Computed values

pyrite-type nickel disulfide [Pa-3, No. 205]
functional: LDA
net magnetic moment: 0.0 μB per atom

CsGdHgSe3 [Cmcm, No. 63]
functional: BLYP
remark: in its own antiferromagnetic order
net magnetic moment: 0.0 μB per atom

cubanite (CuFe2S3) [Pnma, No. 62]
functional: r2SCAN+D3
remark: D3 may have made this false; in its own antiferromagnetic order
net magnetic moment: 0.0 μB per atom

TiAu2 [I4/mmm, No. 139]
functional: B3LYP
remark: in its own antiferromagnetic order
net magnetic moment: 0.0 μB per atom

perovskite YTiO3 [Pnma]
functional: PBEsol
net magnetic moment: 0.2 μB per atom
experiment: saturation moment per atom = 0.168 μB (orthorhombic GdFeO3-type perovskite, single crystal, 5 K, SQUID magnetometry)

LaVI5O16 [P21/c]
functional: LAK
net magnetic moment: 0.0 μB per atom

Gd2O3 [Ia-3]
functional: LAK
net magnetic moment: 0.0 μB per atom

rock-salt TiN [Fm-3m]
functional: HSE06+D3
net magnetic moment: 0.0 μB per atom

pyrite-type manganese diselenide
functional: LAK
remark: in its own antiferromagnetic order
net magnetic moment: 0.0 μB per atom
experiment: MnSe2 (P-3m1): saturation moment per atom = 1.3 μB (monolayer, film, approximate, MBE-grown on GaSe-seeded GaAs)

Mn2SiO4 [Pnma]
functional: revTPSS
remark: in its own antiferromagnetic order
net magnetic moment: 0.0 μB per atom

MoBr3 [Pmmn]
functional: r2SCAN+D3
remark: in its own antiferromagnetic order
net magnetic moment: 0.0 μB per atom

α-VIr [Cmmm, No. 65]
functional: PBE+D3
net magnetic moment: 0.0 μB per atom

fct iron platinum
functional: rev-vdW-DF2
remark: in its own antiferromagnetic order
net magnetic moment: 0.0 μB per atom
experiment: net moment = 1.7 μB/atom

Ti2Ga [P6_3/mmc, No. 194]
functional: revPBE
net magnetic moment: 0.0 μB per atom

Mn3B4 [Immm, No. 71]
functional: r2SCAN+D3
net magnetic moment: 1.0 μB per atom

Y2Fe14B [P4_2/mnm, No. 136]
functional: revPBE
net magnetic moment: 1.8 μB per atom
experiment: saturation moment per atom = 1.85 μB (tetragonal, 4.2 K)

Ti4Ni2O [Fd-3m]
functional: BLYP
remark: in its own antiferromagnetic order
net magnetic moment: 0.0 μB per atom

CuSiO3·H2O [R-3, No. 148]
functional: optB86b-vdW
remark: in its own antiferromagnetic order
net magnetic moment: 0.0 μB per atom

YbP [Fm-3m]
functional: vdW-DF-cx
net magnetic moment: 0.0 μB per atom

spinel manganese thiochromite [Fd-3m, No. 227]
functional: revTPSS
net magnetic moment: 0.1 μB per atom
experiment: saturation moment per atom = 0.171 μB (spinel, canted Yafet-Kittel spin structure)

rock-salt chromium nitride [Fm-3m, No. 225]
functional: AM05
remark: in its own antiferromagnetic order
net magnetic moment: 0.0 μB per atom

β-dimolybdenum nitride
functional: OFR2
net magnetic moment: 0.0 μB per atom

cubic potassium cobalt fluoride
functional: LDA
remark: in its own antiferromagnetic order
net magnetic moment: 0.0 μB per atom

delta-molybdenum mononitride [P6_3mc, No. 186]
functional: RPBE
net magnetic moment: 0.0 μB per atom